DFT results

crystal; space group; system; functional; result; lab value
orthorhombic LuFeO3; Pnma; -; DFT (PBEsol); theoretical band gap 0.00 eV; optical gap = 2.06 eV (taking the gap as direct, at an unstated temperature, from a Tauc plot of absorbance, on a powder)
hexagonal AlNiHf; P-62m, no. 189; nickel-site gold (6-fold site), 1-in-9 replacement; DFT-LDA; density of states within about 0.4 eV of the Fermi energy 0.473 states/eV per atom; -
monoclinic Ag2SiS3; P21/c, no. 14; silver-site gold (3-fold site), 1-in-8 replacement; DFT (PBEsol); "theoretical max. energy gap near E_F 1.467 eV; theoretical E_LUMO − E_HOMO 1.467 eV"; -
Ga2PBi; I-42d; (110) surface, 4.2 Å film; HSE06 hybrid DFT; theoretical band gap 1.90 eV; -